Computed values

With PBE0, we obtain for monoclinic HfO<sub>2</sub> (P2<sub>1</sub>/c, No. 14) an E<sub>f</sub> of -3.7 eV per atom. Experimentally, it has a formation enthalpy of -1144.7 kJ/mol (monoclinic, 298 K).
Calculations on CsCu<sub>2</sub>I<sub>3</sub> (Cmcm, No. 63) with HSE06 yield a V/N of 38 Å³ per atom. Experiment gives it a volume of 35.30 Å³/atom (diffraction).
With r2SCAN, we obtain for perovskite BaZrS<sub>3</sub> (Pnma, No. 62) an E<sub>f</sub> of -2.1 eV per atom.
With RPBE, we obtain for tetragonal spinel LiZnNbO<sub>4</sub> an E<sub>f</sub> of -2.1 eV per atom.
Calculations on ZnSO4·7H2O (P212121) with BLYP yield a bulk elastic modulus of 22 GPa.
Calculations on LiSn<sub>2</sub>As<sub>2</sub> (R-3m, No. 166) with optB86b-vdW yield a longitudinal velocity of sound of 3.43 km/s, a transverse sound speed c<sub>T</sub> of 1.92 km/s and a Debye temp. of 217 K.
With r2SCAN+rVV10, we obtain for EuIn<sub>2</sub>As<sub>2</sub> (P6<sub>3</sub>/mmc, No. 194) an E<sub>f</sub> of -0.8 eV per atom.
With G0W0 and the Wannier-Mott model, for the lowest exciton, which may be dark or indirect, we obtain for B<sub>4</sub>C (Cm, No. 8) (r2SCAN-optimized structure) (remark: estimated for the indirect exciton, with the direct one at 4.27 eV, and with the binding by the Wannier–Mott model) a theoretical optical band gap of 3.92 eV. Experimentally, B4C (icosahedral, R-3m) has a band gap of 2.0 eV.
Calculations on zircon-type TbVO<sub>4</sub> with revPBE yield a bulk elastic modulus of 117 GPa. In experiments on TbVO4 (I41/amd), the bulk modulus is 122 GPa (zircon, powder, 300 K, high-pressure synchrotron XRD).
Calculations on orthorhombic YFeO<sub>3</sub> (Pnma, No. 62) with PBE+U yield a spin moment at the Fe site of 3.83 Bohr magnetons.
Calculations on K2FeGe3Se8 (P21) with r2SCAN yield a theoretical band gap E<sub>g</sub> of 0.6 eV. In the lab, it shows a band gap of 1.95 eV (monoclinic).
With OFR2, we obtain for NaCl-type YbSe a bulk elastic modulus of 58 GPa. In experiments on YbSe (Fm-3m), the bulk modulus is 61 GPa (298 K).
Calculations on C14 Laves phase TiCr<sub>2</sub> with PBEsol yield a spin moment at the Ti site of 0.00 Bohr magnetons and a spin moment at the Cr site of 0.00 Bohr magnetons.
Calculations on spinel Sn3N4 (Fd-3m) with B3LYP yield a G<sub>iso</sub> of 107 GPa, an effective isotropic Young modulus Y of 266 GPa, an aggregate Poisson's ratio of 0.245, a C11 of 269 GPa, a C12 of 126 GPa and a C13 of 126 GPa. In the lab, it shows a shear modulus of 64 GPa (γ, spinel, nanoindentation).
With r2SCAN+D3, we obtain for Cr<sub>2</sub>N (P-31m, No. 162) an E<sub>f</sub> of -0.5 eV per atom. Experimentally, it has a formation enthalpy of -26.3 kcal/mol (298 K).
Calculations on rock-salt EuTe (Fm-3m) with vdW-DF2 yield a bulk elastic modulus of 31 GPa. Experiment gives it a bulk modulus of 40 GPa (high-pressure compression).
Calculations on baghdadite (Ca<sub>3</sub>ZrSi<sub>2</sub>O<sub>9</sub>) with r2SCANh yield an E<sub>f</sub> of -3.4 eV per atom.
Calculations on C15 LaRh<sub>2</sub> with LDA yield an E<sub>f</sub> of -0.7 eV per atom.
With r2SCAN+D3, we obtain for C49 ZrSi<sub>2</sub> an a-axis lattice constant of 3.669 angstrom, a lattice constant b of 14.742 angstrom and a lattice parameter c of 3.651 angstrom. When it is measured, a = 3.698, b = 14.761, c = 3.665 Å (X-ray powder diffraction, on the paper's own axes).
Calculations on KBaB5O9 (P21/c) (on the r2SCAN structure) with HSE06 with spin-orbit coupling yield a theoretical minimum direct energy gap of 6.82 eV.
Calculations on alpha-Zn3P2 (P42/nmc) with BLYP yield an E<sub>f</sub> of -0.3 eV per atom. As measured, Zn3P2 (P42/nmc) has a formation enthalpy of -39.5 kcal/mol (tetragonal, 298 K, from red phosphorus).
With MS2, we obtain for CrB-type ZrPd an E<sub>f</sub> of -0.7 eV per atom. As measured, ZrPd (Cm) has a formation enthalpy of -122.6 kJ/mol (high-temperature mixing calorimetry at 1400 K).
With G0W0 from PBE, we obtain for olivine-type Mg<sub>2</sub>GeSe<sub>4</sub> (r2SCAN-optimized structure) a theoretical minimum direct energy gap of 2.92 eV. Experimentally, it has a band gap of 2.02 eV (orthorhombic, single crystal).
With B3LYP, we obtain for cubic BaZrO<sub>3</sub> (Pm-3m, No. 221) a V/N of 15 Å³ per atom. Experiment gives BaZrO3 (Pm-3m) a volume of 14.73 Å³/atom (diffraction).
With r2SCAN+rVV10, we obtain for CsSCN (Pnma, No. 62) an energy of cohesion of 4.67 eV per atom.
With MS2, we obtain for Fe<sub>2</sub>As (P4/nmm, No. 129) a magnetization M of 0.3 μB/atom.
With r2SCAN, we obtain for NaCl-type NaBr a theoretical minimum direct energy gap of 5.02 eV. Experiment gives it a band gap of 7.1 eV.
Calculations on ZrS<sub>3</sub> (P2<sub>1</sub>/m, No. 11) with vdW-DF3-opt2 yield an E<sub>f</sub> of -1.3 eV per atom. As measured, it has a formation enthalpy of -619.8 kJ/mol (powder, assessed value from Chemical Thermodynamics of Zirconium).
With r2SCAN+U, we obtain for EuIG (Eu<sub>3</sub>Fe<sub>5</sub>O<sub>12</sub>) an E<sub>f</sub> of -2.3 eV per atom.
With B3LYP, we obtain for CdP4 (P21/c) an a-axis lattice constant of 5.404 angstrom, a lattice constant b of 5.273 angstrom, a lattice parameter c of 7.791 angstrom and a ∠(a, c) of 99.80 deg. Experiment gives it a = 5.27, b = 5.19, c = 7.66 Å (X-ray diffraction, on the paper's own axes).
With vdW-DF3-opt2, we obtain for Ni<sub>2</sub>Mo<sub>3</sub>O<sub>8</sub> (P6<sub>3</sub>mc, No. 186) an E<sub>f</sub> of -1.7 eV per atom.
Calculations on Sr(NO<sub>3</sub>)<sub>2</sub> (Pa-3, No. 205) with vdW-DF3-opt2 yield a G<sub>iso</sub> of 14.0 GPa, an effective isotropic Young modulus Y of 37.5 GPa, an aggregate Poisson's ratio of 0.334, a C11 of 48.5 GPa, a C12 of 32.1 GPa and a C13 of 32.1 GPa. When Sr(NO3)2 (Pa-3) is measured, the shear modulus is 11.5 GPa (293 K, Hill average of single-crystal elastic constants), the Young's modulus is 36 GPa (298 K, Hill average of single-crystal elastic constants), the Poisson's ratio is 0.347 (293 K, Hill average of single-crystal elastic constants), the C11 is 42.81 GPa (298 K) and the C12 is 29.21 GPa (cubic, single crystal, 293 K).